Computed values

## FeNbAs2Cl2 [P-6m2], FM
DFT-r2SCAN results
theoretical Eg: 0.00 eV

## BiAlO3 [R3m], (0001) biaxial strain, ε = +1.2%
DFT (LDA) results
strain energy per atom: 4.049 meV atom⁻¹
average in-plane stress (tensile positive): 4.939 GPa

## theta-aluminium oxide, uniaxially strained by -1.2% along [001]
rigid-ion Morse (force field) results
strain energy per atom: 0.948 meV atom⁻¹
axial stress under uniaxial loading (tensile positive): -2.830 GPa

## ordered Cd0.5Zn0.5Se [P-4m2]
AM05 results
atomic volume: 26.1 Å3/atom

## LaPd2P2 [I4/mmm], in the LaNi2P2 lattice
DFT-r2SCAN results
density of electronic states g(E) within roughly 0.2 eV on either side of the Fermi level: 0.261 states/eV per atom

## Pb2HfRuO6 [I4/m], (110) biaxial strain, ε = +1.2%
CHGNet 0.3.0 (machine-learned potential) results
strain energy per atom: 2.718 meV atom⁻¹
average in-plane stress (tensile positive): 2.816 GPa

## ordered GeS0.5Se0.5 [Pmn21], sheared by +1.2% between the [100] and [001] axes
DFT (LDA) results
theoretical min. direct gap: 0.920 eV
experiment: unstrained GeS0.5Se0.5 (alloy, Pnma): smallest direct gap = 1.38 eV (polarised absorption and photoreflectance)

## DyLaNi2C4 [Amm2], (001) biaxial strain, ε = +2.4%
DFT-PBEsol results
net spin moment: 0.58 Bohr magnetons per atom

## InAlPSb [Pmm2], biaxially strained by +2% in the (001) plane, cell otherwise fixed
DFT-PBE results
remark: without LO-TO splitting
highest-frequency Γ mode without LO–TO splitting: 330 cm-1

## ordered Sn0.25Ge0.375Si0.375 [P3m1]
DFT-r2SCAN results
ΔHf: 0.12 eV per atom

## HfNbO4 [P-4m2], -3.6% uniaxial strain along [110]
DFT-PBE results
average Poisson strain: 1.153 %

## ordered Ge0.25Si0.75C [P3m1], at 20 GPa
DFT-PBE results
length of lattice vector a: 3.042 Å
c lattice constant: 10.22 Å
theoretical density: 4.155 g/cm3
average nearest-neighbor distance ⟨dNN⟩: 1.789 Å
minimum first-shell coordination distance d_min of Si: 1.830 Å
maximum first-shell Si–neighbour separation r_max: 1.871 Å

## BN [F-43m]
GW (G0W0@PBE) results
theoretical Eg: 6.04 eV
experiment: band gap = 6.4 eV (zincblende, 300 K, indirect)

## NaLuS2 [R-3m], +1.2% shear strain between [1-100] and [11-20]
PET-OMat-S (machine-learned potential) results
remark: without LO-TO splitting
highest-frequency Γ mode without LO–TO splitting: 278 cm-1

## SrNbO3 [Imma]
DFT-PBE results
remark: doubtful: it includes the strain energy of another functional's geometry
ΔHf: -2.81 eV per atom

## ScBN2 [R3m], at 1.5 GPa
SevenNet-l3i5 (machine-learned potential) results
atomic volume: 10.0 Å3/atom

## LiBiI4 [Imma], (001) biaxial strain, ε = -0.5%
DFT-r2SCAN results
length of lattice vector a: 8.588 Å
unit-cell parameter b: 8.802 Å
c lattice constant: 12.38 Å
theoretical density: 5.137 g/cm3
average nearest-neighbor distance ⟨dNN⟩: 3.040 Å
minimum first-shell coordination distance d_min of Bi: 3.065 Å

## L12 HfRh3, at 5 GPa
rSCAN results
atomic volume: 14.6 Å3/atom
experiment: HfRh3 (Pm-3m) at ambient pressure: volume = 14.96 Å³/atom (diffraction)

## ZrTi3O8 [P1], -0.5% biaxial strain in the (001) plane
DFT-PBE results
length of lattice vector a: 3.862 Å
unit-cell parameter b: 5.649 Å
c lattice constant: 7.742 Å
theoretical density: 4.049 g/cm3
average nearest-neighbor distance ⟨dNN⟩: 1.932 Å
minimum first-shell coordination distance d_min of O: 1.887 Å

## B2NAs [P-6m2]
rev-vdW-DF2 results
electron effective mass m*: 0.33 mₑ

## NiCu5 [C2/m], (001) biaxial strain, ε = +1%
DFT-r2SCAN results
maximum first-shell Ni–neighbour separation r_max: 2.541 Å
strain perpendicular to the (001) plane: -0.684 %

## Hf2TaCN2 [Pm]
DFT-PBEsol results
theoretical density: 14.22 g/cm3
average nearest-neighbor distance ⟨dNN⟩: 2.224 Å
length of lattice vector a: 5.499 Å
unit-cell parameter b: 3.166 Å
c lattice constant: 7.754 Å
conventional unit-cell parameter β: 90.24 °

## Ta3CN2 [Imm2], (001) biaxial strain, ε = +3%
PW91 results
density of electronic states g(E) within roughly 0.4 eV on either side of the Fermi level: 0.234 states/eV per atom

## TiTaRe2 [Pmmm], +1% biaxial strain in the (010) plane
DFT-PBEsol results
atomic volume: 15.5 Å3/atom